MACE-MPA-0 (machine-learned potential) run on Ta5BGe3 in P63/mcm, #193, neutral Vac(Ta) (8-fold site), vs. pure elements, 36 atoms/cell finished: defect formation energy = 0.8 eV
hybrid DFT (HSE06) run on BiSO3F(010) in P21/m, #11, t_film = 7.1 Å finished: electron affinity = 2.7 eV
DFT (r2SCAN) run on WMo4Si3(101) in I4/mcm, #140, t_film = 4.4 Å finished: density of states within about 0.2 eV of the Fermi level = 0.755 states/eV per atom
DFT (PBEsol) run on TiVC(11-20) in R3m, #160, t_film = 4.5 Å finished: work function = 3.4 eV
optB88-vdW run on MgPb3S2Se2 in R3m, #160 finished: calculated widest gap near the Fermi level = 0.485 eV, calculated gap between filled and empty levels = 0.485 eV
DFT (LDA) run on Hf3TaSe4Te4 in Cm, #8 finished: calculated band gap = 0.0 eV
DFT (r2SCAN) run on Mo2MnCr2Fe in C2/m finished: volume = 12 Å³ per atom
M06-SX run on ordered Al0.5Ga0.5GeS3 in P312, #149 (remark: doubtful: it includes the strain energy of another functional's geometry) finished: energy of mixing from AlGeS3 and GaGeS3 in the P-31m structure = 0.874 meV/atom
hybrid DFT (HSE06) run on SrMgZnGa2(100) in I-4m2, #119, t_film = 8.7 Å finished: work function = 3.4 eV
hybrid DFT (HSE06) run on EuIn4, (110) film, ~9 Å thick, outermost In replaced by Mg finished: work function = 3.2 eV
DFT (PBEsol) run on Ni2Cu7 in P-31m, neutral Ni vacancy, 27-atom cell, Ni-rich finished: defect formation energy = 1.4 eV
DFT (r2SCAN) run on MnFe2Ni2(110) in P4/mmm, #123, t_film = 6.9 Å finished: work function = 4.4 eV
rVV10 run on PdAl2 in Fm-3m, #225, Sb(Al), 1 in every 32 substituted (remark: doubtful) finished: density of states within about 0.4 eV of the Fermi level = 0.338 states/eV per atom
r2SCAN+rVV10 run on NiO2, Cl(O) in a sheet, 1 in every 24 substituted (remark: doubtful) finished: work function = 7.1 eV
DFT (r2SCAN) run on ZnMoF6 in R-3, (11-20) surface, 7.8 Å film finished: work function = 6.1 eV
DFT (LDA) run on Sc2SiSe(10-10) in R-3m, #166, t_film = 10.9 Å (remark: doubtful: it includes the strain energy of another functional's geometry) finished: surface energy = 1.8 J/m²
DFT (r2SCAN) run on AgAu3In in C2/c finished: energy of formation = -0.1 eV per atom
vdW-DF run on Sr2ScBiO6(11-20) in R-3, #148, t_film = 11.6 Å finished: electron affinity = 4.4 eV
vdW-DF-C09 run on Pd3Ni2(110) in C2/c, #15, t_film = 8.2 Å finished: net moment = 0.5 μB per atom
MACE-MPA-0 (machine-learned potential) run on LaRuSbO6 in P312 finished: shear modulus (Hill average) = 44.95 GPa, Young's modulus (Hill average) = 120.3 GPa, elastic constant C11 = 201.0 GPa, elastic constant C12 = 107.5 GPa, elastic constant C13 = 92.26 GPa, elastic constant C33 = 149.8 GPa
MS0 run on Zr3Mn2Au in P4/mmm, neutral Mn-on-Zr antisite (13-fold site), 24-atom cell, from the pure elements (remark: doubtful: it includes the strain energy of another functional's geometry) finished: defect formation energy = 3.6 eV
DFT (r2SCAN) run on BaAgGa3 in I4mm, #107, neutral Ga(Ag), vs. pure elements, 25 atoms/cell finished: defect formation energy = -0.5 eV
hybrid DFT (HSE06) run on Mg5Ni in P-62m, #189 finished: density of states within about 0.4 eV of the Fermi level = 0.328 states/eV per atom
AM05 run on B1 PbS finished: volume = 26 Å³ per atom [lab value: volume 25.91 Å³/atom (150 K, diffraction)]
DFT (PBEsol) run on KNa2PO3S in Cm, #8, neutral Vac(K), vs. pure elements, 32 atoms/cell finished: defect formation energy = 3.7 eV
DFT (PBEsol) run on Zr2Mo3Si4 in P21/c, neutral Si vacancy (next to 5 Mo, 1 Si and 3 Zr), 36-atom cell, from the pure elements finished: defect formation energy = 2.7 eV
DFT (r2SCAN) run on AgCu2 in P-3m1, #164 finished: volume = 14 Å³ per atom
hybrid DFT (HSE06) run on Ba2LaNbO6 in C2/m, Ca substituting for Ba, 1 in 6 finished: calculated widest gap near the Fermi level = 4.682 eV, calculated gap between filled and empty levels = 4.682 eV
DFT (LDA) run on YSc2InN4 in Cmmm, #65, Cd(In), 1 in every 6 substituted (remark: doubtful: it includes the strain energy of another functional's geometry) finished: substitution energy = 1.9 eV
DFT (PBEsol) run on LaRhNiSnSb(100) in P4/nmm, #129, t_film = 6.6 Å finished: work function = 4.0 eV
vdW-DF-cx run on epsilon-InSe in P-6m2, #187, Cr(In) (site 1 of 2), 6.25% Cr doping (remark: doubtful: the moment doesn't fit the electron count, so bands are partly filled on this k-mesh) finished: net spin moment of the cell = 3.109 μB, largest spin moment on one atom = 3.225 μB
PET-OMat-S (machine-learned potential) run on CaAu4Ag2(101) in I4/mmm, #139, t_film = 8.5 Å finished: surface energy = 0.7 J/m²